{"formula": "La3O24ThW6", "sg": "P-1", "xc": "HSE06 hybrid DFT", "calculated band gap including spin-orbit coupling [eV]": 2.23, "crystallographic density Dx [g/cm^3]": 6.92, "energy relative to competing phases [meV/atom]": 31}
{"formula": "GaNb10O40ReSr8Tl4", "sg": "P4/m", "xc": "r2SCAN meta-GGA", "calculated band gap including spin-orbit coupling [eV]": 1.18}
{"formula": "AuGa24In7O48", "sg": "P1", "xc": "HSE06 hybrid DFT", "calculated band gap including spin-orbit coupling [eV]": 2.58, "crystallographic density Dx [g/cm^3]": 6.25, "energy relative to competing phases [meV/atom]": 32}
{"formula": "Ba9O27TeZr8", "sg": "Cm", "xc": "HSE06 hybrid DFT", "calculated band gap including spin-orbit coupling [eV]": 2.58}
{"formula": "F24K8Mg7Ru", "sg": "Pm-3m", "xc": "HSE06 hybrid DFT", "calculated band gap including spin-orbit coupling [eV]": 4.43}
{"formula": "CuTi8Sn7F48", "sg": "P4/m", "xc": "HSE06 hybrid DFT", "calculated band gap including spin-orbit coupling [eV]": 1.53}
{"formula": "Hf7O16Pd", "sg": "P1", "xc": "HSE06 hybrid DFT", "calculated band gap including spin-orbit coupling [eV]": 3.21}
{"formula": "Ba4F20Mo5O10Pb", "sg": "P1", "xc": "HSE06 hybrid DFT", "calculated band gap including spin-orbit coupling [eV]": 4.71}
{"formula": "Cu3La4O12Rh", "sg": "P2_1/c", "xc": "HSE06 hybrid DFT", "calculated band gap including spin-orbit coupling [eV]": 1.04}
{"formula": "Ge4O32RhSbSn10", "sg": "Cm", "xc": "HSE06 hybrid DFT", "calculated band gap including spin-orbit coupling [eV]": 1.70, "energy relative to competing phases [meV/atom]": 36}
{"formula": "As5LiO12", "sg": "Pm", "xc": "HSE06 hybrid DFT", "calculated band gap including spin-orbit coupling [eV]": 4.38}
{"formula": "Bi2Li2RbSbSe3Te3", "sg": "C2/m", "case": "gap: HSE06, wavelength: 500, thickness: 500", "xc": "HSE06 (with r²SCAN's spin-orbit coupling added)", "calculated band gap including spin-orbit coupling [eV]": 0.97, "calculated Eg^dir − Eg (with SOC) [eV]": 0.18}
{"formula": "Li31N31Zr16", "sg": "P3m1", "xc": "HSE06 hybrid DFT", "calculated band gap including spin-orbit coupling [eV]": 1.53}
{"formula": "spinel Sc2Se4Zn", "case": "temperature: 300, carriers: electrons, doping: 19", "xc": "r²SCAN's bands with HSE06's correction to the gap (with spin-orbit coupling)", "calculated band gap including spin-orbit coupling [eV]": 0.85, "lab value": "band gap = 1.33 eV (powder, band-to-band photoluminescence peak)"}
{"formula": "Bi7O48PbPtSc7Sr16", "sg": "P-1", "xc": "r²SCANh", "calculated band gap including spin-orbit coupling [eV]": 1.77, "crystallographic density Dx [g/cm^3]": 6.62, "energy relative to competing phases [meV/atom]": 2}
{"formula": "CuGaS12Zn10", "sg": "P3", "xc": "r²SCANh", "calculated band gap including spin-orbit coupling [eV]": 2.72, "energy relative to competing phases [meV/atom]": 8}
{"formula": "Sr7PbO8", "sg": "Fm-3m", "xc": "HSE06 hybrid DFT", "calculated band gap including spin-orbit coupling [eV]": 3.63}
{"formula": "Ca15O16Os", "sg": "P4/mmm", "xc": "HSE06 hybrid DFT", "calculated band gap including spin-orbit coupling [eV]": 2.89}
{"formula": "Ba8Zr3TiSe2S14", "sg": "P4mm", "xc": "HSE06 hybrid DFT", "calculated band gap including spin-orbit coupling [eV]": 0.98}
{"formula": "Au8O24PbSe7", "sg": "P1", "xc": "HSE06 hybrid DFT", "calculated band gap including spin-orbit coupling [eV]": 0.91}
{"formula": "Ga19O40SbSn5", "sg": "Cm", "xc": "r²SCANh", "calculated band gap including spin-orbit coupling [eV]": 1.82, "crystallographic density Dx [g/cm^3]": 5.87, "energy relative to competing phases [meV/atom]": 40}
{"formula": "K16PdS40Ti15", "sg": "P1", "xc": "r²SCANh", "calculated band gap including spin-orbit coupling [eV]": 1.99, "crystallographic density Dx [g/cm^3]": 2.47, "energy relative to competing phases [meV/atom]": 36}
{"formula": "As14Be13MgSr7", "sg": "P3", "xc": "HSE06 hybrid DFT", "calculated band gap including spin-orbit coupling [eV]": 1.10}
{"formula": "LiTl5Ag4S10", "sg": "I-4", "xc": "HSE06 hybrid DFT", "calculated band gap including spin-orbit coupling [eV]": 0.73}
{"formula": "La4O28Rb4ReSbTa6", "sg": "Cm", "xc": "r²SCANh", "calculated band gap including spin-orbit coupling [eV]": 1.64, "crystallographic density Dx [g/cm^3]": 6.80, "energy relative to competing phases [meV/atom]": 44}
{"formula": "Ba2Bi3O12Ta", "sg": "P-31m", "xc": "HSE06 hybrid DFT", "calculated band gap including spin-orbit coupling [eV]": 2.90}
{"formula": "Hf16O48RuZn15", "sg": "P1", "xc": "HSE06 hybrid DFT", "calculated band gap including spin-orbit coupling [eV]": 2.81, "crystallographic density Dx [g/cm^3]": 8.36, "energy relative to competing phases [meV/atom]": 92}
{"formula": "Cu8OsSe12Si3", "sg": "P1", "xc": "r²SCANh", "calculated band gap including spin-orbit coupling [eV]": 0.83, "crystallographic density Dx [g/cm^3]": 5.78, "energy relative to competing phases [meV/atom]": 72}
{"formula": "Al4F24InK2Na3Rb6", "sg": "Cm", "xc": "HSE06 hybrid DFT", "calculated band gap including spin-orbit coupling [eV]": 6.20}
{"formula": "InLi3Mo8O32Pr4", "sg": "C2", "xc": "r²SCANh", "remark": "4f levels left out", "calculated band gap including spin-orbit coupling [eV]": 1.54}
{"formula": "AlCu4Ga3Te8", "sg": "C2", "xc": "HSE06 hybrid DFT", "calculated band gap including spin-orbit coupling [eV]": 1.22, "lab value": "CuAl0.25Ga0.75Te2 (alloy, I-42d): band gap = 1.34 eV (nanostructure)"}
{"formula": "Ba16CuAl6NbSb8S40", "sg": "P1", "xc": "HSEsol", "calculated band gap including spin-orbit coupling [eV]": 1.67, "crystallographic density Dx [g/cm^3]": 4.18, "energy relative to competing phases [meV/atom]": 18}